Simulation summary

HSEsol run on GdFeO3 [Pnma] finished: calculated least direct gap = 3.53 eV [experiment: band gap = 2.21 eV (powder, UV-vis absorption)]
G₀W₀@r2SCAN run on defect chalcopyrite mercury gallium selenide, r2SCAN+rVV10 optimized structure finished: calculated least direct gap = 2.18 eV [experiment: smallest direct gap = 1.95 eV (thiogallate, 300 K, optical)]
r2SCAN0 run on monoclinic manganese metasilicate (MnSiO3) [P2_1/c, no. 14] finished: calculated least direct gap = 5.47 eV
HSE06, corrected for spin-orbit coupling run on iridarsenite (iridium diarsenide) [P2_1/c, no. 14] finished: calculated least direct gap = 1.62 eV
an optimally tuned hybrid with spin-orbit coupling run on CdIn2S4 [Fd-3m], on the r2SCAN structure finished: calculated least direct gap = 2.58 eV [experiment: smallest direct gap = 2.47 eV (300 K, photovoltaic effect)]
vdW-DF2 run on monoclinic NaBa2Cu3S5 [C2/m, no. 12] finished: calculated least direct gap = 0.63 eV
HSE06 with spin-orbit coupling run on orthorhombic copper thiophosphate (Cu3PS4) [Pmn2_1, no. 31], based on the r2SCAN crystal structure finished: calculated least direct gap = 2.34 eV
r2SCAN0 run on tetragonal lanthanum copper oxysulfide (LaCuOS) [P4/nmm, no. 129] finished: calculated least direct gap = 3.92 eV [experiment: band gap = 3.1 eV (ZrCuSiAs type)]
B3LYP run on Ba3ThSe7 [Imm2], on the r2SCAN+rVV10 structure finished: calculated least direct gap = 2.18 eV
PBE0 run on monoclinic lanthanum dititanate (La2Ti2O7) [P2_1, no. 4] finished: calculated least direct gap = 5.34 eV [experiment: band gap = 3.8 eV (monoclinic perovskite)]
QSGW with the vertex run on LiNbO3-type lithium tantalate, based on the r2SCAN crystal structure finished: calculated least direct gap = 6.66 eV [experiment: smallest direct gap = 4.9 eV (298 K)]
GGA-PBEsol run on β-GeS2 [P21/c] finished: calculated least direct gap = 2.22 eV
r²SCAN run on In4Te3 [Pnnm] finished: calculated least direct gap = 0.37 eV [experiment: band gap = 0.48 eV (In4Se3 type, orthorhombic, direct)]
PBE0 run on monoclinic Bi7O5F11 [C2, no. 5], based on the r2SCAN crystal structure (remark: it relaxed far from the starting structure) finished: calculated least direct gap = 6.04 eV [experiment: band gap = 4.05 eV (UV-vis diffuse reflectance)]
revTPSS run on monoclinic KInSe2 [C2/c, no. 15] finished: calculated least direct gap = 1.79 eV [experiment: KInSe2 (C2/c): band gap = 2.71 eV (film, UV/visible spectroscopy)]
PBE0 run on tetragonal tellurium tetraiodide (TeI4) [I4_1/amd, no. 141] finished: calculated least direct gap = 3.41 eV
r2SCANh run on triclinic AgBiP2S6 [P-1, no. 2], r2SCAN+rVV10 optimized structure finished: calculated least direct gap = 2.15 eV [experiment: band gap = 1.7 eV (powder, 295 K, diffuse reflectance)]
r2SCANh run on trigonal CaZn2N2 [P-3m1, no. 164], based on the r2SCAN crystal structure finished: calculated least direct gap = 1.79 eV [experiment: band gap = 1.98 eV (trigonal, isostructural to CaMg2N2, ceramic, 10 K, photoluminescence)]
TASK run on orthorhombic CsYCdSe3 [Cmcm, no. 63], r2SCAN+rVV10 optimized structure finished: calculated least direct gap = 3.66 eV [experiment: optical gap = 2.54 eV (for light along the 11.1 Å axis, at an unstated temperature, by optical absorption, on a single crystal)]
HSE run on cubic scandium oxide [Ia-3, no. 206], based on the r2SCAN crystal structure finished: calculated least direct gap = 5.69 eV [experiment: band gap = 6.0 eV (approximate)]
HSEsol run on LiAl(PO4)(OH) [P-1] finished: calculated least direct gap = 8.01 eV
an optimally tuned hybrid with spin-orbit coupling run on cubic potassium telluride (K2Te) [Fm-3m, no. 225], r2SCAN+rVV10 optimized structure finished: calculated least direct gap = 4.11 eV
LDA run on monoclinic gallium(III) sulfide finished: calculated least direct gap = 1.76 eV [experiment: band gap = 3.2 eV]
G₀W₀@r2SCAN run on γ-silicon nitride [Fd-3m, no. 227], based on the r2SCAN crystal structure finished: calculated least direct gap = 5.51 eV [experiment: band gap = 5.05 eV (γ, spinel)]
r2SCAN0 run on Ba2InSbSe5 [Cmc21] finished: calculated least direct gap = 2.96 eV
PBE0 run on pyrite-type manganese diselenide finished: calculated least direct gap = 2.68 eV
LDA run on rhombohedral LiBaB9O15 [R-3c, no. 167] finished: calculated least direct gap = 5.59 eV
G₀W₀@PBE run on CsGeB3O7 [Pna21], on the r2SCAN structure finished: calculated least direct gap = 8.00 eV [experiment: band gap = 5.76 eV]
HSE06+D3 run on rutile zinc fluoride finished: calculated least direct gap = 6.17 eV [experiment: band gap = 7.0 eV]
vdW-DF3-opt2 run on marcasite-type osmium diphosphide finished: calculated least direct gap = 1.08 eV
revPBE run on Ag2MoI4O14 [C2/c] finished: calculated least direct gap = 2.09 eV
G₀W₀@HSE06 run on orthorhombic lanthanum ferrite [Pnma, no. 62], geometry optimized at the r²SCAN+U level finished: calculated least direct gap = 4.30 eV